Computed values

Formula & Symmetry & Functional & Result & observed \\
\hline
rhombohedral VThN3 & R3c & hybrid DFT (HSE06) & computed smallest valence-to-conduction band separation at the same k-point 2.13 eV & - \\
triclinic AlCd3CuTe5 & P1 & hybrid DFT (HSE06) & computed smallest valence-to-conduction band separation at the same k-point 1.69 eV & - \\
rhombohedral CoBO3 & R-3c & hybrid DFT (HSE06) & computed smallest valence-to-conduction band separation at the same k-point 3.34 eV & - \\
8H-SiC & - & hybrid DFT (HSE06) & computed smallest valence-to-conduction band separation at the same k-point 4.45 eV; mass per unit volume 3.24 g/cm^3; formation energy ΔEcp relative to the most competing phases -274 meV per atom & SiC (cubic, F-43m): smallest direct gap = 6.0 eV (300 K); SiC (hexagonal or cubic): density = 3.217 g/cm³ \\
P2O3 & P21/c & hybrid DFT (HSE06) & computed smallest valence-to-conduction band separation at the same k-point 4.41 eV & - \\
chalcopyrite ZnGeSb2 & I-42d & HSE06+D3 & computed smallest valence-to-conduction band separation at the same k-point 0.79 eV; computed electronic band gap Eg with SOC included 0.50 eV; mass per unit volume 5.81 g/cm^3; formation energy ΔEcp relative to the most competing phases 35 meV per atom & - \\
hexagonal XeF2 & P63/mmc & HSE06+D3 & computed smallest valence-to-conduction band separation at the same k-point 5.14 eV; mass per unit volume 3.57 g/cm^3; formation energy ΔEcp relative to the most competing phases 29 meV per atom & XeF2 (tetragonal, I4/mmm): density = 4.32 g/cm³ (calculated from crystal structure) \\
monoclinic Cu2Pb4O5 & C2/c & r2SCAN+U & computed smallest valence-to-conduction band separation at the same k-point 1.54 eV & - \\
CdRe2O8 & P-3m1 & r2SCAN+rVV10 & computed smallest valence-to-conduction band separation at the same k-point 4.54 eV & - \\
orthorhombic NaLiMgO4 & Imma & r2SCANh & computed smallest valence-to-conduction band separation at the same k-point 3.15 eV; mass per unit volume 2.67 g/cm^3; formation energy ΔEcp relative to the most competing phases 322 meV per atom & - \\
CaGeN2 & P41212 & hybrid DFT (HSE06) & computed smallest valence-to-conduction band separation at the same k-point 4.07 eV; computed electronic band gap Eg with SOC included 4.07 eV & - \\
rhombohedral AlSiSe & R-3m & hybrid DFT (HSE06) & computed smallest valence-to-conduction band separation at the same k-point 2.38 eV & - \\
MgTa2O4 & Pbcn & hybrid DFT (HSE06) & computed smallest valence-to-conduction band separation at the same k-point 2.65 eV & - \\
tetragonal BeMgS2 & I-42d & HSEsol & computed smallest valence-to-conduction band separation at the same k-point 3.96 eV; mass per unit volume 2.28 g/cm^3; formation energy ΔEcp relative to the most competing phases 77 meV per atom & - \\
orthorhombic Os2ThP2 & Pnma & hybrid DFT (HSE06) & computed smallest valence-to-conduction band separation at the same k-point 0.75 eV & - \\
cubic RuSrBaH6 & F-43m & hybrid DFT (HSE06) & computed smallest valence-to-conduction band separation at the same k-point 3.54 eV & - \\
orthorhombic SnSe & Ama2 & hybrid DFT (HSE06) & computed smallest valence-to-conduction band separation at the same k-point 1.28 eV; mass per unit volume 5.90 g/cm^3; formation energy ΔEcp relative to the most competing phases 16 meV per atom & SnSe (Pnma): density = 6.18 g/cm³ (theoretical (fully dense) density); SnSe (orthorhombic (GeS-type, Pnma)): smallest direct gap = 1.07 eV (single crystal, 20 K, photoreflectance) \\
rock-salt PbSe & Fm-3m & hybrid DFT (HSE06) & computed smallest valence-to-conduction band separation at the same k-point 0.79 eV; computed electronic band gap Eg with SOC included 0.22 eV & smallest direct gap = 0.29 eV (rocksalt, 300 K), band gap = 0.27 eV (cubic, 300 K) \\
YAg2Zn2V3O12 & I41/acd & hybrid DFT (HSE06) & computed smallest valence-to-conduction band separation at the same k-point 3.45 eV & - \\
tetragonal AlGaCu2Se4 & I-4 & hybrid DFT (HSE06) & computed smallest valence-to-conduction band separation at the same k-point 1.78 eV; computed electronic band gap Eg with SOC included 1.73 eV & CuAl0.5Ga0.5Se2 (alloy): band gap = 2.21 eV (single crystal, 10 K, from A exciton series, wavelength-modulated reflectivity) \\
monoclinic ScSbO4 & P2/c & hybrid DFT (HSE06) & computed smallest valence-to-conduction band separation at the same k-point 4.80 eV & - \\
monoclinic Ni3Zn10O16 & P2/m & r2SCAN+U & computed smallest valence-to-conduction band separation at the same k-point 0.82 eV & - \\
monoclinic NaAlSi6OC4N14 & P21 & PBE0 & computed smallest valence-to-conduction band separation at the same k-point 6.56 eV & - \\
monoclinic ScLaSi2O4N2 & C2/c & hybrid DFT (HSE06) & computed smallest valence-to-conduction band separation at the same k-point 5.17 eV; computed electronic band gap Eg with SOC included 4.84 eV; mass per unit volume 4.59 g/cm^3; formation energy ΔEcp relative to the most competing phases 15 meV per atom & - \\